Calculated properties

| Compound | Space group | Case | Functional | Result | observed |
|---|---|---|---|---|---|
| chalcopyrite AgInSe2 | I-42d | (110) surface, 4.3 Å film | PET-OMat-S (machine-learned potential) | surface energy 0.22 J/m² | - |
| (10-10)-oriented PbCdSSe surface | P6_3mc | t_film = 10.7 Å | PET-OMat-S (machine-learned potential) | surface energy 0.13 J/m² | - |
| ordered Mg0.5Zn0.5O | P3m1 | antimony substituting for magnesium (Sb_Mg), 25% Sb-doped, under -1% (0001) epitaxial strain | PBEsol | calculated widest gap near the Fermi level 2.098 eV; calculated gap between filled and empty levels 0.000 eV | Mg0.5Zn0.5O (alloy, P63mc): band gap 4.5 eV (film) |
| ordered InSe0.5S0.5 | P3m1 | freestanding sheet, 4-layer | PBE+D3(BJ) | mean electron mass 0.17 electron masses | - |
| ordered AlP0.25As0.75 | Pmm2 | lead substituting for aluminum (Pb_Al) (next to 4 As), 6.25% Pb doping | r²SCAN | calculated widest gap near the Fermi level 0.997 eV; calculated gap between filled and empty levels 0.000 eV | - |
| (100)-oriented ordered Sn0.5Si0.5O2 surface | Pmn2_1 | t_film = 5.9 Å | PBE | ionization potential 7.59 eV | - |
| Ir2Al9 | P21/c | - | PBE | volume 16.4 Å³ per atom | volume 16.23 Å³/atom (diffraction) |
| 2H-WSe2 | P63/mmc | Cl substituting for Se, under -0.5% of biaxial strain in the (0001) plane, 1 in 16 | PBE | calculated widest gap near the Fermi level 0.704 eV; calculated gap between filled and empty levels 0.000 eV | undoped WSe2 (P63/mmc): band gap 1.2 eV (indirect) |